DFT results

[Stillinger-Weber (force field)] 8H-ZnS (P63mc), -1% biaxial strain in the (0001) plane: V/N = 19.6 Å³ per atom; vs experiment: unstrained ZnS (8-layer polytype, P63mc): volume = 19.71 Å³/atom (diffraction)
[PBEsol] rutile (titanium(IV) oxide), -1% biaxial strain parallel to (001): lowest optical-branch frequency at the BZ center (negative for an imaginary mode) = 80.19 cm⁻¹, orientationally averaged electronic relative permittivity εr,∞ = 7.933, directionally averaged long-wavelength refractive index = 2.817, optical anisotropy Δn (ne − no) = 0.220; vs experiment: unstrained TiO2 (rutile, P42/mnm): electronic permittivity = 7.37 (weighted mean over directions), refractive index = 2.903 (at 589 nm, higher of two principal indices), size of the birefringence = 0.287 (at 589 nm)
[LDA] 2H-copper indium oxide (P6₃/mmc, hexagonal) (remark: doubtful: it includes the strain energy of another functional's geometry): enthalpy of formation = -1.37 eV/atom
[PBE] Ti₂N₂O (Cmc2₁, orthorhombic) (remark: doubtful): hole effective mass (harmonic mean over directions) = 1.826 mₑ
[MACE-MPA-0 (machine-learned potential)] hexaindium heptasulfide (P2₁/m, monoclinic): V/N = 24.1 Å³ per atom; vs experiment: volume = 22.86 Å³/atom (diffraction)
[PBE] MnNiAgAl (P4mm, tetragonal): density ρ = 7.398 g/cc, mean distance to the closest neighbouring atom = 2.570 angstrom, cell length a = 2.819 angstrom, cell parameter along the c axis = 7.020 angstrom, average distance from the Al site to its 12 nearest neighbors = 2.632 angstrom
[r2SCAN] GaAlNP (R3m, rhombohedral), at 2.5 gigapascals: lowest optical-branch frequency at the BZ center (negative for an imaginary mode) = 130.3 cm⁻¹
[PBE] Ba2TiMnO6 (P4/mmm) (remark: not the ground state): enthalpy of formation = -2.63 eV/atom